PBEsol run on ordered La2In0.5Ga0.5N (P-6m2) finished: E_f = -0.83 eV/atom
HSE06 run on Fe3GaBa2O8 (P3) (remark: not the ground state) finished: E_f = -2.12 eV/atom
HSE06+D3(BJ) run on Bi2S2Se (R-3m) (remark: doubtful: it includes the strain energy of another functional's geometry) finished: E_f = -0.42 eV/atom
PBEsol run on Sn4Ge2S3Te3 (P2/m) finished: E_f = -0.21 eV/atom
optB86b-vdW run on Sn4CoNi (I422) finished: E_f = -0.16 eV/atom
LDA run on TiMo4STe9 (Cm) (remark: doubtful: it includes the strain energy of another functional's geometry) finished: E_f = -0.35 eV/atom
r2SCAN run on Mo2NbSe2Te4 (P3m1) (remark: doubtful: it includes the strain energy of another functional's geometry) finished: E_f = -0.52 eV/atom
TM run on GaFeMnMo (F-43m) finished: E_f = -0.14 eV/atom
LDA run on AlScYN3 (Imm2) (remark: doubtful: it includes the strain energy of another functional's geometry) finished: E_f = -1.78 eV/atom
PBEsol run on MnSmGe (P4/nmm) finished: E_f = -0.43 eV/atom
BEEF-vdW run on Al3InNAs3 (Pmm2) finished: E_f = -0.34 eV/atom
r2SCAN run on Ga8As7Sb (I-42m) finished: E_f = -0.42 eV/atom
mBEEF run on L12 TiPd3 (Pm-3m) finished: E_f = -0.73 eV/atom; vs experiment: TiPd3 (P63/mmc): formation enthalpy -260 kJ/mol (powder, direct synthesis calorimetry)
PET-OMat-S (machine-learned potential) run on Mn3Co2Ni7 (Pmmm) finished: E_f = -0.08 eV/atom
HSE06 run on MgCaLi2I6 (R3) finished: E_f = -1.46 eV/atom
PBEsol+D3(BJ)+SOC run on ordered Cd0.4Hg0.6Se (I-4m2) (remark: doubtful: it includes the strain energy of another functional's geometry) finished: E_f = -0.27 eV/atom
r2SCAN run on Bi3Cu4Rb (P4/mmm) finished: E_f = 0.07 eV/atom
HSE06 run on InGeP (P3m1) (remark: doubtful: it includes the strain energy of another functional's geometry) finished: E_f = 0.08 eV/atom
PBEsol run on Pd2CeCaAs2 (Pmma) finished: E_f = -1.06 eV/atom
HSE06 run on In2Au6Ag (C2/m) (remark: doubtful: it includes the strain energy of another functional's geometry) finished: E_f = -0.14 eV/atom
BEEF-vdW run on Sn4CuAuPd4 (Pm) finished: E_f = -0.32 eV/atom
PBEsol run on FePt12In3 (P4/mmm) finished: E_f = -0.32 eV/atom
SG4 run on AlAgTi (P63/mmc) finished: E_f = -0.19 eV/atom
LDA run on CsPbBr3 (I4/mcm) finished: E_f = -1.59 eV/atom